Calculated properties

crystal, space group, case, method, remark, result, experiment
Pd2AuCu2 (001) surface, No. 12, thickness t = 8.6 Å, GGA-PBEsol, -, N(E) within ~0.2 eV of E_F 0.489 states/eV per atom, -
KNaCuAs, No. 11, -, r2SCAN+SOC, -, computed largest E_g near the Fermi energy 0.944 eV; computed ε(lowest unoccupied) − ε(highest occupied) 0.944 eV, -
Sr2PdAg3Sb4, No. 115, "neutral Ag antisite on the Sb site (site 3 of 3), 40-atom supercell, referenced to the pure elements", PET-MAD-S 1.6 (machine-learned potential), -, E_form 1.32 eV, -
VPtGa, I4mm, -, optB86b-vdW, -, N(E) within ~0.2 eV of E_F 0.834 states/eV per atom; Fermi-surface average of v_F 2.319 10⁵ m/s, -
ordered WS1.5Se0.5, No. 10, -, MACE-MPA-0+D3(BJ) (machine-learned potential), -, polycrystalline shear modulus in the Voigt-Reuss-Hill approximation 37.83 GPa; Young's modulus (Voigt–Reuss–Hill average) 95.06 GPa; Hill-averaged Poisson ratio 0.257, -
AlPS2Se2, No. 16, "neutral Al monovacancy (next to 4 S), 24-atom supercell, referenced to the pure elements", LDA, doubtful: it includes the strain energy of another functional's geometry, E_form 4.93 eV, -
AlCl3, R-3, "sheet, 4 layers", HSE06+D3, -, CBM effective mass 1.29 mₑ, -
BaZnSe2 (101) surface, No. 84, thickness t = 12.8 Å, HSE, -, valence band maximum below the vacuum level 5.92 eV, -
Al2TaNbO8, C2, -, HSE, -, computed largest E_g near the Fermi energy 4.394 eV; computed ε(lowest unoccupied) − ε(highest occupied) 4.394 eV, -
Bi3Te2Se2 (110) surface, No. 12, thickness t = 8.3 Å, PET-OMat-S (machine-learned potential), -, γ_surf 0.22 J/m², -
PbTi3O7, P21/m, "Au substituting for Pb, 1 in 4", r²SCAN, -, net spin magnetization integrated over the cell 1 μ_B; max. atomic spin moment m_s 0.514 μ_B, -
HfNb2VC4 (100) surface, No. 139, thickness t = 8.9 Å, r²SCAN, -, N(E) within ~0.2 eV of E_F 0.302 states/eV per atom, -
FeZn2 (001) surface, No. 63, thickness t = 6.3 Å, SevenNet-l3i5 (machine-learned potential), -, γ_surf 1.10 J/m², -
ScMnPb, No. 129, -, HSE, -, computed band gap 0.00 eV, -
ScCu2AlGa2, No. 66, -, r²SCAN, -, average volume per atom 15.3 Å^3/atom, -
Co2FeAl, No. 225, "Li atom occupying a Co lattice site, 12.5% Li-doped", PBEsol+DMFT, -, maximum long-time d-shell magnetic moment in the paramagnetic phase 2.496 μ_B; maximum equal-time d-shell moment 2.721 μ_B, -
Ca5Au2 (001) surface, No. 15, thickness t = 7.6 Å, r²SCAN, -, computed band gap 0.00 eV, -
L12 MnNi3, -, "Pb atom occupying a Mn lattice site, substituted fraction x = 1/8", PET-OMat-S (machine-learned potential), -, substitution energy 1.51 eV, -
FeCo2Pt, I-4m2, "(100) surface, 5.4 Å film", BEEF-vdW, -, magnetic moment 1.79 Bohr magnetons per atom, -
MgZrN2, I41/amd, "(101) surface, 16.0 Å film", r2SCAN+SOC, -, valence band maximum below the vacuum level 4.31 eV, -
Y4Ag2InGa (11-20) surface, No. 166, thickness t = 7.7 Å, LDA, -, electron work function 3.94 eV, -
Ti3S5Te, No. 156, "neutral Ti monovacancy (site 3 of 3), 36 atoms/cell", HISS, -, N(E) within ~0.4 eV of E_F 0.136 states/eV per atom, -
Y2IrGe, -, "(010)-oriented film, ~8 Å thick, indexed on the ordered crystal's axes", GGA-PBEsol, -, electron work function 3.62 eV, -
V2Ti2O7, C2/m, "(010) surface, 12.8 Å film", HSE, doubtful, computed band gap 0.51 eV, -
tetragonal H4NBr, -, -, LDA, -, average volume per atom 9.9 Å^3/atom, volume = 11.70 Å³/atom (diffraction)
In6GaP3Sb4, No. 8, -, GGA-PBEsol, -, ΔH_f -0.09 eV atom⁻¹, -
Rb2K2Mg4BiSb3, No. 107, -, GGA-PBEsol, -, ΔH_f -0.56 eV atom⁻¹, -
Zr3TiSb2As2, No. 156, "neutral Ti antisite on the Sb site (next to 3 Ti and 3 Zr), 32 atoms/cell", v2-sregTM, -, N(E) within ~0.4 eV of E_F 0.613 states/eV per atom, -
CaY3, P-6m2, -, HSE, -, computed band gap 0.00 eV, -
ScHfZr6, No. 187, "neutral Zr monovacancy (site 2 of 2), 24-atom supercell, referenced to the pure elements", PET-OMat-S (machine-learned potential), -, E_form 2.33 eV, -
MgY2Ga2, No. 127, -, HISS+SOC, -, computed band gap 0.00 eV, -
Y2Sn3Sb, No. 141, -, OFR2, -, N(E) within ~0.4 eV of E_F 0.371 states/eV per atom, -